{"compound": "Cu₃Sn₄", "space_group": "C2/m, #12", "system": "shear strain of +3.38% between the [100] and [010] directions", "method": "DFT-PBEsol", "computed band gap [eV]": 0.00}
{"compound": "BaV2PdO8", "space_group": "P-3", "system": "-2% biaxial strain in the (11-20) plane", "method": "DFT-HSE06", "computed band gap [eV]": 3.29}
{"compound": "LiCa₂SbO", "space_group": "P4/mmm, #123", "method": "DFT-r2SCAN", "computed band gap [eV]": 0.64}
{"compound": "RbMgTlF₄", "space_group": "I4mm, #107", "system": "(001) biaxial strain, ε_∥ = +2.4%, ε_⊥ = 0", "method": "PBE0+SOC", "computed band gap [eV]": 5.98}
{"compound": "K2MgGeTe4", "space_group": "I-42m", "method": "SCAN", "computed band gap [eV]": 1.04}
{"compound": "BeLiVO4", "space_group": "I-4", "method": "DFT (LDA)", "computed band gap [eV]": 3.69}
{"compound": "Nb₁₀PbSi", "space_group": "C2/m, #12", "method": "DFT-PBEsol", "computed band gap [eV]": 0.00}
{"compound": "AlGa3As2Sb2", "space_group": "C2", "method": "WC", "computed band gap [eV]": 0.42}
{"compound": "gallium(III) sulfide", "space_group": "R-3, #148", "lab value": "Ga2S3 (monoclinic, Cc): band gap 3.05 eV (single crystal, 300 K, thermoreflectance)", "method": "DFT-HSE06", "computed band gap [eV]": 1.33}
{"compound": "Ga₃PAs₂", "space_group": "Pmm2, #25", "method": "rev-vdW-DF2", "computed band gap [eV]": 0.73}
{"compound": "Au₃Si", "space_group": "I4/mcm, #140", "method": "DFT (LDA)", "computed band gap [eV]": 0.00}
{"compound": "BeMg₃SeTe₂S", "space_group": "Cm, #8", "method": "DFT-HSE06", "computed band gap [eV]": 2.35}